Computed values

With r²SCAN, we obtain for MgHfIrRh (F-43m, cubic) (remark: without LO-TO splitting) a maximum zone-center phonon frequency (no LO-TO splitting) of 304 cm⁻¹.

Calculations on alpha-As2Te3 (C2/m) with r²SCAN+D3(BJ) (remark: without LO-TO splitting) yield a maximum zone-center phonon frequency (no LO-TO splitting) of 204 cm⁻¹. As measured, it has a highest zone-centre phonon of 200 cm⁻¹ (alpha, monoclinic, powder, 300 K, Raman spectroscopy).

With GGA-PBEsol, we obtain for Pb2Hg3Te5 (I-4m2, tetragonal) (remark: without LO-TO splitting) a maximum zone-center phonon frequency (no LO-TO splitting) of 129 cm⁻¹.

Calculations on MgTlBi (F-43m, cubic) with GGA-PBEsol (remark: without LO-TO splitting) yield a maximum zone-center phonon frequency (no LO-TO splitting) of 186 cm⁻¹.